Computed values

At the rigid-ion Morse (force field) level, ordered Sn0.25Si0.75O2 (P-4m2) (at 6 GPa) shows a volume of 18.7 A^3/atom.
According to PBEsol, tin carbide (Sn2C) (Imma) has a volume of 20.3 A^3/atom.
At the r2SCAN level, GeSi5 (Pmma) (at 3 GPa) shows a volume of 20.0 A^3/atom.
At the LDA level, AlB2N2Sb (Cm) shows a volume of 15.1 A^3/atom.
At the PBE level, titanium hafnium niobium silicide (TiHf2NbSi4) (Pmmm) shows a volume of 16.6 A^3/atom.
At the PBE level, zinc-blende GaN (F-43m) (at 8 GPa) shows a volume of 11.4 A^3/atom. Measurements on GaN (P63mc) at ambient pressure find a volume of 11.52 Å³/atom (diffraction).
According to MACE-MPA-0 (machine-learned potential), KInClBr (P4mm) has a volume of 30.9 A^3/atom.
At the PET-MAD-S 1.6 (machine-learned potential) level, the Ag-Cu-Sn compound Ag5CuSn2 (Pm) (-0.5% uniaxial strain along [001]) shows a volume of 18.1 A^3/atom.
According to rigid-ion Morse (force field), ordered Ba0.5Sr0.5TiO3 (Pm) (+1.5% uniaxial strain along [010]) (remark: doubtful) has a volume of 12.5 A^3/atom.
According to SevenNet-0 (machine-learned potential), gold cobalt arsenide (AuCoAs) (P-62m) (remark: doubtful: it relaxed to a cell whose proportions differ from the given one's by over 8%) has a volume of 16.0 A^3/atom.
According to PBE+D3(BJ), copper zinc sulfide (CuZnS2) (P-6m2) has a volume of 18.6 A^3/atom.
According to PBE, C15 ZrV2 has a volume of 16.6 A^3/atom. Experiment gives ZrV2 (Fd-3m) a volume of 17.23 Å³/atom (diffraction).